compound	symmetry	case	experimental value	functional	remark	result
NiAuCu2In2	P3m1	-	-	WC	-	mean atomic volume 15 Å³/atom
Hf3 Si2	No. 127	-	-	r²SCAN	-	mean atomic volume 18 Å³/atom
Mo1 Se4 Sn1	No. 187	-	-	HSE	-	calculated band gap 0.0 eV
N1 V1	No. 186	+1% biaxial strain in the (0001) plane	-	GGA-PBE	-	strain perpendicular to the (0001) plane -0.817 %
Mo1 Se1 Te1	No. 187	+1.5% shear strain between [11-20] and [0001]	-	rVV10	-	wavenumber of the lowest-lying optical phonon at the Brillouin zone centre (negative if imaginary) 22.89 cm-1
Ni1 Pt1 Sn2 Ti2	No. 160	-	-	GGA-PBEsol	-	electron effective mass 1.38 m0
1T-ZrSe₂	-	on the lattice of SnSe2	unstrained ZrSe2 (P-3m1): band gap 1.18 eV	rVV10	-	calculated band gap 0.2 eV
Co1 Mg1 O8 Ti4	No. 216	-	-	GGA-PBEsol	-	mean atomic volume 11 Å³/atom
Ni1 Si2	No. 225	+1.5% biaxial strain in the (001) plane	-	r²SCAN	-	density of electronic states g(E) within roughly 0.2 eV on either side of the Fermi level 0.273 states/eV per atom; Fermi velocity averaged over the Fermi surface 6.706 10⁵ m/s; strain energy per atom 2.587 meV per atom; ⟨σ_∥⟩ (tension positive) 1.946 GPa
ordered Ta₀.₇₅Nb₀.₂₅N	No. 156	-	-	MACE-MPA-0 (machine-learned potential)	-	heat of formation -0.8 eV per atom
Ta1 W6	No. 12	-3.6% biaxial strain in the (001) plane, other dimensions held	-	CHGNet 0.3.0 (machine-learned potential)	-	strain energy per atom 88.87 meV per atom; ⟨σ_∥⟩ (tension positive) -27.19 GPa
Mo1 S4 Zr1	No. 187	-	-	GFN1-xTB (tight binding)	doubtful: it relaxed to a cell whose proportions differ from the given one's by over 8%	C33 75.80 GPa; C44 7.32 GPa
ordered GaSe₀.₅S₀.₅	No. 186	-1.5% biaxial strain in the (0001) plane, other dimensions held	-	PBEsol+D3(BJ)	doubtful	electron effective mass 0.47 m0
Ag2 H2 O1 Se1	No. 6	+3% shear strain between [010] and [100]	-	r²SCAN+D4	-	calculated band gap 0.1 eV
La2F3Br3	P-6	-	-	PET-MAD-S 1.6 (machine-learned potential)	-	C44 11.69 GPa
ordered MoSe₀.₅Te₁.₅	No. 156	-0.75% biaxial strain in the (0001) plane	-	HSE06@PBE	-	calculated band gap 0.9 eV
CdZnSSe	P3m1	-	-	RPBE	-	mean atomic volume 26 Å³/atom
F4 In1 K1	No. 140	-	-	PBEsol+D3(BJ)	doubtful: it includes the strain energy of another functional's geometry	heat of formation -2.6 eV per atom
wurtzite GaAs	No. 186	-	GaAs (F-43m): volume 22.59 Å³/atom (diffraction)	GGA-PBE	-	mean atomic volume 24 Å³/atom
B1 N2 Sc1	No. 187	-	-	LDA	-	Fermi velocity averaged over the Fermi surface 2.111 10⁵ m/s
ordered Ge₀.₇₅Si₀.₂₅	No. 187	-3% uniaxial strain along [0001]	-	r²SCAN	-	a-axis lattice constant 3.974 Å; cell parameter along the c axis 12.59 Å; density 4.744 g/cm^3; mean nearest-neighbour (NN) spacing 2.382 Å; shortest Si–neighbor distance in the first coordination shell 2.350 Å; largest Si–ligand distance in the first coordination shell 2.407 Å
Se2 Si1	No. 205	-	-	r²SCAN+D3(BJ)	-	density of electronic states g(E) within roughly 0.4 eV on either side of the Fermi level 0.336 states/eV per atom; relative total energy (Ibam phase taken as zero) 469.3 meV per atom
P4 Si3	No. 173	-	-	PET-OMat-S (machine-learned potential)	-	wavenumber of the lowest-lying optical phonon at the Brillouin zone centre (negative if imaginary) 62.69 cm-1
In2GaAlO6	Cm	-3.6% biaxial strain in the (100) plane	-	r²SCAN	-	largest Al–ligand distance in the first coordination shell 1.818 Å; strain perpendicular to the (100) plane 4.085 %
ordered In₀.₂₅Ga₀.₇₅As	No. 8	-0.8% biaxial strain in the (100) plane	-	PET-OMat-S+D3(BJ) (machine-learned potential)	-	mean atomic volume 24 Å³/atom
Bi1 Ca2 O6 Ta1	No. 87	-	-	HSEsol	-	calculated min. direct gap 3.526 eV
Cd1 Li2 Mn3 O8	No. 166	-3% biaxial strain in the (11-20) plane	-	MACE-MPA-0 (machine-learned potential)	-	mean atomic volume 11 Å³/atom
Co1 Ni1 O6 Sb2	No. 99	-	-	SevenNet-0 (machine-learned potential)	without LO-TO splitting	highest Γ-point phonon frequency 661 cm-1
Ba2 Ge3 Mn1	No. 70	-	-	GGA-PBE	-	calculated gap between occupied and unoccupied bands at the sampled k-points (may overestimate the band gap, reported as 0 below 0.1 eV) 0.00 eV
B3 N8 Nb3	No. 174	-	-	PET-OMAD-S (machine-learned potential)	-	heat of formation -0.6 eV per atom
Cd5SSe4	R3m	-	-	GGA-PBEsol	-	wavenumber of the lowest-lying optical phonon at the Brillouin zone centre (negative if imaginary) 24.42 cm-1
Ni2Cu5	C2/m	-3% biaxial strain in the (001) plane	-	GGA-PBE	-	largest Ni–ligand distance in the first coordination shell 2.615 Å; strain perpendicular to the (001) plane 3.421 %